{"compound": "zinc-blende CdTe", "space_group": "F-43m", "method": "Stillinger-Weber (force field)", "remark": "without LO-TO splitting", "highest phonon wavenumber at q = 0 (without LO–TO splitting) [cm⁻¹]": 170, "expt.": "highest zone-centre phonon = 141 cm⁻¹ (Raman scattering)"}